Simulation summary

Ga$_{2}$InP$_{2}$As (I$\bar{4}$m2, No. 119) by PBEsol => elastic stiffness constant C$_{33}$ 112.2 GPa, elastic stiffness constant C$_{44}$ 53.55 GPa, directionally averaged hole effective mass (harmonic mean) 0.124 m₀
ZrSiC$_{2}$ (P3m1, No. 156) by MACE-MPA-0 (machine-learned potential) (remark: without LO-TO splitting) => highest phonon wavenumber at q = 0 (without LO–TO splitting) 701 1/cm
TaAlBa$_{2}$O$_{6}$ (P4/mmm, No. 123) by PBE (remark: without LO-TO splitting) => highest phonon wavenumber at q = 0 (without LO–TO splitting) 675 1/cm
HfO2 (P42/nmc), -2% uniaxial strain along [001] by PBEsol => average volume per atom 10.7 Å³ per atom; vs experiment: unstrained HfO2 (P21/c): volume 11.53 Å³/atom (diffraction)
Hf$_{3}$SiNb$_{2}$N$_{6}$ (P$\bar{3}$m1, No. 164) by PBE => density of electronic states g(E) within roughly 0.4 eV on either side of the Fermi level 0.335 states/eV per atom
Bi$_{2}$AlTl (P4/mmm, No. 123) by PET-MAD-S 1.6 (machine-learned potential) => incompressibility 31 GPa
ordered Ta$_{0.25}$Nb$_{0.75}$C (C2/m, No. 12) by PET-OMat-S (machine-learned potential) (remark: without LO-TO splitting) => highest phonon wavenumber at q = 0 (without LO–TO splitting) 641 1/cm
Sn$_{3}$Si$_{4}$Ge$_{7}$ (R3m, No. 160), +1.5% (0001) biaxial strain by CHGNet 0.3.0 (machine-learned potential) (remark: doubtful: it relaxed to a cell whose proportions differ from the given one's by over 8%) => average volume per atom 25.3 Å³ per atom
Zn$_{2}$AsI (P$\bar{6}$m2, No. 187) by revPBE => average volume per atom 24.2 Å³ per atom
Ni$_{2}$PdPtSi$_{4}$ (Pm, No. 6), +2.4% (001) biaxial strain by PBE => density of electronic states g(E) within roughly 0.2 eV on either side of the Fermi level 0.256 states/eV per atom, strain energy E$_{s}$ 11.51 meV/atom, mean in-plane stress (negative in compression) 5.554 GPa
Sb, sheet by PBEsol (remark: without LO-TO splitting) => highest phonon wavenumber at q = 0 (without LO–TO splitting) 207 1/cm
MnTlCs$_{2}$F$_{6}$ (Fm$\bar{3}$m, No. 225) by vdW-DF-C09 => density of electronic states g(E) within roughly 0.2 eV on either side of the Fermi level 0.329 states/eV per atom, electron spin polarization in an energy window around E$_{F}$ 100 %, largest on-site spin moment 3.662 μ_B
TcN (Pm$\bar{3}$m, No. 221), 6 GPa by PBEsol => density of electronic states g(E) within roughly 0.2 eV on either side of the Fermi level 0.625 states/eV per atom
Zn2SSe (P-4m2) by PBE+D3(BJ) => average electron effective mass 0.14 m₀
ReV$_{2}$Sr$_{3}$O$_{9}$ (C2, No. 5) by PBE+U => net magnetization 0.00 μB per atom
Ru5Mo (P-3m1) by PBE => density of electronic states g(E) within roughly 0.4 eV on either side of the Fermi level 0.930 states/eV per atom
ordered Sn$_{0.5}$Ge$_{0.5}$O (P4/nmm, No. 129) by r2SCAN => calculated minimum vertical band gap 2.263 eV
C, two-dimensional structure, in-plane strain: -2.4%, biaxial by CHGNet 0.3.0 (machine-learned potential) (remark: without LO-TO splitting) => highest phonon wavenumber at q = 0 (without LO–TO splitting) 1336 1/cm
LiCs$_{2}$SbBr$_{6}$ (P4/mmm, No. 123) by PBEsol => E$_{f}$ -1.41 eV atom⁻¹
Ga$_{2}$In$_{2}$SSe$_{3}$ (P3m1, No. 156), uniaxial [1$\bar{1}$00] strain of +1.5% by PET-MAD-S 1.6+D3(BJ) (machine-learned potential) => average volume per atom 26.1 Å³ per atom
SnBiSbSe4, sheet by HSE03 (remark: doubtful) => electron affinity (EA) 4.98 eV
Al4NAs3 (Amm2) by PBE => E$_{f}$ -0.48 eV atom⁻¹
OsCa$_{2}$H$_{6}$ (Fm$\bar{3}$m, No. 225), +2% (110) biaxial strain by MACE-MPA-0 (machine-learned potential) => strain energy E$_{s}$ 3.472 meV/atom, mean in-plane stress (negative in compression) 2.597 GPa
Mg2CdZnS4 (P3m1) by PET-OMAD-S+D3(BJ) (machine-learned potential) => arithmetic mean of the Voigt and Reuss shear moduli 18.20 GPa, aggregate Young's modulus Y (VRH) 49.91 GPa, elastic stiffness constant C$_{11}$ 90.02 GPa, elastic stiffness constant C$_{12}$ 54.39 GPa, elastic stiffness constant C$_{13}$ 47.12 GPa, elastic stiffness constant C$_{33}$ 105.9 GPa